GGA-PBE run on rhombohedral SnPdF₆ (R3̄) finished: computed minimum direct band gap = 1.31 eV
HSEsol run on NaCl-type strontium polonide finished: computed minimum direct band gap = 2.37 eV, ρ_calc = 6.34 g/cm³, decomposition energy (negative if stable) = -370 meV/atom; vs experimental value: density 6.3 g/cm³ (halite type)
HSE run on monoclinic Hf₃Se₂S₄ (C2/m) finished: computed minimum direct band gap = 1.81 eV
r²SCAN+U+rVV10 run on triclinic NiCoO₄H₂ (P1) finished: computed minimum direct band gap = 0.79 eV
HSE run on hexagonal GST-225 (P3̄m1) finished: computed minimum direct band gap = 0.56 eV; vs experimental value: optical gap 0.5 eV (hexagonal)
HSE run on elpasolite cesium sodium yttrium fluoride (Fm3̄m) finished: computed minimum direct band gap = 9.12 eV, ρ_calc = 4.31 g/cm³, decomposition energy (negative if stable) = -20 meV/atom
HSE run on Sr2YTaO6 (I4/m) finished: computed minimum direct band gap = 5.51 eV; vs experimental value: Sr2YTaO6 (P21/c): band gap 4.7 eV (powder, diffuse reflectance)
HSE run on Na2S (P3m1) finished: computed minimum direct band gap = 3.34 eV
HSE run on BaCd2P2 (I4/mmm) finished: computed minimum direct band gap = 0.95 eV; vs experimental value: BaCd2P2 (P-3m1): band gap 1.46 eV (powder, photoluminescence)
r²SCAN run on brucite-type nickel(II) hydroxide finished: computed minimum direct band gap = 3.08 eV; vs experimental value: optical gap 3.7 eV (approximate, p-type, discharged electrode material, optical absorption)
HSE run on tetragonal gallium antimonate (I4₁md) finished: computed minimum direct band gap = 2.84 eV
HSE run on orthorhombic LaSrNI₂ (Ima2) finished: computed minimum direct band gap = 3.05 eV